Calculated properties

Q: What does GGA-PBEsol give for titanium incorporated on the gallium sublattice in GaLiCs2H4F2 in #12 (sublattice concentration 1/4)?
A: The lattice parameter a is 10.68 Å, the lattice parameter b is 6.080 Å, the length of lattice vector c is 5.004 Å, the average bond length at the dopant site (4 nearest neighbors) is 1.888 Å and the relative change in volume per atom is 2.586 %.

Task: estimate the GGA-PBEsol result for GaScY2N4 in #160.
Answer: lattice parameter a 3.287 Å, length of lattice vector c 31.43 Å, ρ 5.901 g/cm3, mean NN distance 2.285 Å and minimum interatomic distance 2.209 Å

Q: What does GGA-PBEsol give for ordered Cd0.2Mg0.8Te in #8?
A: The lattice parameter a is 7.901 Å, the lattice parameter b is 4.571 Å, the length of lattice vector c is 18.77 Å, the ρ is 4.193 g/cm3, the mean NN distance is 2.790 Å and the avg. distance from Mg to its 4 NNs is 2.790 Å.

Task: estimate the GGA-PBE result for ordered Hf0.5Ti0.5N in #123.
Answer: lattice parameter a 3.126 Å and length of lattice vector c 4.406 Å

Q: What does LDA give for Al2SbBi in #115?
A: The lattice parameter a is 4.398 Å and the length of lattice vector c is 6.199 Å.

Task: estimate the GGA-PBEsol result for boron incorporated on the carbon sublattice (site 5 of 6) in SnSi5C6 in #8 (dopant: B, 16.7%).
Answer: lattice parameter a 12.04 Å, lattice parameter b 3.136 Å, length of lattice vector c 7.629 Å, average bond length at the dopant site (4 nearest neighbors) 2.044 Å and relative change in volume per atom 3.042 %

Q: What does PBE+D3(BJ) give for gallium incorporated on the tungsten sublattice (next to 3 S and 3 Se) in MoWSSe3 in #156 (sublattice concentration 1/6)?
A: The lattice parameter a is 3.272 Å, the length of lattice vector c is 25.10 Å, the average bond length at the dopant site (6 nearest neighbors) is 2.572 Å and the relative change in volume per atom is 1.201 %.

Q: What does GGA-PBEsol give for PbMgCSe in #160?
A: The lattice parameter a is 3.915 Å and the length of lattice vector c is 20.49 Å.

Task: estimate the r²SCAN result for S substituting for P in TiAgZn3P4 in P-43m (1 in 16).
Answer: lattice parameter a 5.626 Å, average bond length at the dopant site (5 nearest neighbors) 2.525 Å and relative change in volume per atom 0.053 %

Task: estimate the GGA-PBEsol result for TiSrLiH6 in #216.
Answer: lattice parameter a 7.567 Å

Task: estimate the GGA-PBEsol result for sulfur incorporated on the nitrogen sublattice in WHfCN in #156 (dopant: S, 11.1%).
Answer: lattice parameter a 2.991 Å, length of lattice vector c 5.820 Å, average bond length at the dopant site (6 nearest neighbors) 2.374 Å and relative change in volume per atom 2.483 %

Q: What does GGA-PBEsol give for TaTiO4 in #123?
A: The lattice parameter a is 3.452 Å, the length of lattice vector c is 4.889 Å, the ρ is 8.346 g/cm3, the mean NN distance is 2.108 Å and the avg. distance from Ti to its 8 NNs is 2.125 Å.

Task: estimate the GGA-PBE result for manganese incorporated on the tungsten sublattice (site 4 of 4) in Ni3W4 in #42 (dopant: Mn, 12.5%).
Answer: lattice parameter a 3.449 Å, lattice parameter b 4.026 Å, length of lattice vector c 27.52 Å, average bond length at the dopant site (12 nearest neighbors) 2.716 Å and relative change in volume per atom -2.338 %

Q: What does GGA-PBEsol give for magnesium incorporated on the indium sublattice in delafossite silver indium oxide in #166 (dopant: Mg, 14.3%)?
A: The lattice parameter a is 3.249 Å, the length of lattice vector c is 18.69 Å, the average bond length at the dopant site (6 nearest neighbors) is 2.115 Å and the relative change in volume per atom is -2.513 %.

Experiment gives BaH2 (Pnma) a = 6.81, b = 4.168, c = 7.87 Å (powder X-ray diffraction, on the paper's own axes) and a density of 4.21 g/cm³ (273 K, printed as specific gravity).
Task: estimate the r²SCAN result for BaH2 in Pnma.
Answer: lattice parameter a 6.792 Å, lattice parameter b 4.146 Å, length of lattice vector c 7.852 Å, ρ 4.185 g/cm3, mean NN distance 2.665 Å and minimum interatomic distance 2.599 Å

Task: estimate the LDA result for oxygen incorporated on the nitrogen sublattice (next to 6 Mo) in ordered W0.25Mo0.75N in #187 (sublattice concentration 1/16).
Answer: lattice parameter a 2.826 Å, length of lattice vector c 11.31 Å, average bond length at the dopant site (6 nearest neighbors) 2.197 Å and relative change in volume per atom 0.253 %

Experimentally, Cs2AgInBr6 (Fm-3m) has a = 11 Å (cubic double perovskite, powder, XRD).
Q: What does GGA-PBEsol give for double perovskite caesium silver indium bromide?
A: The lattice parameter a is 10.91 Å, the ρ is 4.944 g/cm3, the mean NN distance is 2.935 Å and the avg. distance from Br to its 2 NNs is 2.729 Å.

In experiments on GeTe (R3m), a = 4.163 Å (powder X-ray diffraction) and the density is 6.14 g/cm³.
Q: What does GGA-PBE give for alpha-GeTe in R3m?
A: The lattice parameter a is 4.226 Å, the length of lattice vector c is 10.93 Å, the ρ is 5.903 g/cm3, the mean NN distance is 2.851 Å and the minimum interatomic distance is 2.851 Å.

Task: estimate the GGA-PBEsol result for barium incorporated on the potassium sublattice (16-fold site) in ordered K0.75Li0.25Ge in #62 (sublattice concentration 1/12).
Answer: lattice parameter a 7.590 Å, lattice parameter b 9.744 Å, length of lattice vector c 12.29 Å, average bond length at the dopant site (16 nearest neighbors) 3.827 Å and relative change in volume per atom -0.883 %

Q: What does GGA-PBEsol give for Mg3Se2Te in P-3m1?
A: The lattice parameter a is 3.964 Å and the length of lattice vector c is 9.710 Å.

Experimentally, Cr2O3 (R-3c) has a = 4.959, c = 13.594 Å (rhombohedral).
Task: estimate the GGA-PBEsol result for corundum-type chromic oxide.
Answer: lattice parameter a 4.842 Å and length of lattice vector c 13.73 Å

Q: What does GGA-PBEsol give for Pb substituting for In (site 1 of 2) in YIn3N4 in Pmmm (8.33% Pb)?
A: The lattice parameter a is 3.356 Å, the lattice parameter b is 4.777 Å, the length of lattice vector c is 6.617 Å, the average bond length at the dopant site (6 nearest neighbors) is 2.402 Å and the relative change in volume per atom is 1.776 %.

Task: estimate the GGA-PBEsol result for bismuth incorporated on the selenium sublattice in ordered CdTe0.75Se0.25 in #215 (sublattice concentration 1/4).
Answer: lattice parameter a 6.422 Å, average bond length at the dopant site (4 nearest neighbors) 2.820 Å and relative change in volume per atom 1.405 %

Q: What does GGA-PBEsol give for germanium incorporated on the gallium sublattice (site 2 of 5) in Al2Ga5As7 in #8 (sublattice concentration 1/15)?
A: The lattice parameter a is 6.999 Å, the lattice parameter b is 4.044 Å, the length of lattice vector c is 23.06 Å, the average bond length at the dopant site (4 nearest neighbors) is 2.498 Å and the relative change in volume per atom is 0.851 %.

Task: estimate the r²SCAN result for aluminum incorporated on the silicon sublattice (site 1 of 2) in TiSiC2 in #156 (sublattice concentration 1/8).
Answer: lattice parameter a 3.213 Å, length of lattice vector c 10.59 Å, average bond length at the dopant site (4 nearest neighbors) 2.021 Å and relative change in volume per atom 1.051 %

Q: What does GGA-PBE give for Al2CuAg2 in #71?
A: The lattice parameter a is 2.981 Å, the lattice parameter b is 3.924 Å and the length of lattice vector c is 13.59 Å.

Q: What does GGA-PBE give for ordered Sc0.25Al0.75N in #221?
A: The lattice parameter a is 4.218 Å.

Q: What does r²SCAN give for Nb2SrPbO6 in #65?
A: The lattice parameter a is 5.726 Å, the lattice parameter b is 5.729 Å and the length of lattice vector c is 8.090 Å.

Experiment gives In2Ca4N (I41/amd) a = 4.911, c = 29.077 Å (powder diffraction).
Task: estimate the GGA-PBEsol result for In2Ca4N in #141.
Answer: lattice parameter a 4.855 Å and length of lattice vector c 28.68 Å

Task: estimate the PBE+D3(BJ) result for SnZrSe4 in #10.
Answer: lattice parameter a 5.977 Å, lattice parameter b 3.772 Å, length of lattice vector c 6.706 Å, ρ 5.779 g/cm3, mean NN distance 2.698 Å and lattice angle β of the conventional cell 92.17 degrees

Q: What does GGA-PBEsol give for silicon incorporated on the gallium sublattice in GaP (gallium monophosphide) (dopant: Si, 12.5%)?
A: The lattice parameter a is 5.420 Å, the average bond length at the dopant site (4 nearest neighbors) is 2.302 Å and the relative change in volume per atom is -1.042 %.

Q: What does r²SCAN give for MoSiC2 in #156?
A: The lattice parameter a is 3.117 Å and the length of lattice vector c is 10.99 Å.